Calculated properties

r2SCAN gives a freestanding sheet of CuSO4 a cell length a of 4.738 Å, a unit-cell parameter b of 6.763 Å and a thickness between the outermost atoms of 2.966 Å.

HSE06 gives CoZr2Ge2(010) (#12) (5.9 Å film) a workfunction of 4.15 eV.

r2SCAN+rVV10 gives a neutral Cu-site vacancy (V_{Cu}) (site 1 of 2) in AlCu2Ni (#119) (32-atom cell, from the pure elements) an E_f of 1.27 eV.

rev-vdW-DF2 gives a freestanding sheet of InSbTe3 (#10) (1 layer) (remark: doubtful) a workfunction of 5.35 eV.

r2SCAN+D3(BJ) gives a neutral Se vacancy (3-fold site) in Sn2Se3 (R-3m) (35-atom cell, Sn-rich) an E_f of 0.48 eV.

r2SCAN predicts that Sc substituting for Ge in half-Heusler TiPtGe (F-43m) (1 in 8) has a cell length a of 5.994 Å, a ⟨d⟩ from the doped site to its 4 NNs of 2.593 Å and a volumetric strain based on volume per atom of 2.357 %.

HISS predicts that TlRbS(110) (#12) (8.4 Å film) has a calculated electronic band gap of 1.89 eV.

Experiment gives ZrSe3 (P21/m) a = 5.415, b = 3.753 Å (monoclinic quasi-1D ZrSe3, 300 K, powder XRD, on the paper's own axes). r2SCAN+rVV10 gives ZrSe3 (#11) a cell length a of 5.439 Å, a unit-cell parameter b of 3.763 Å and a unit cell dimension c of 9.497 Å.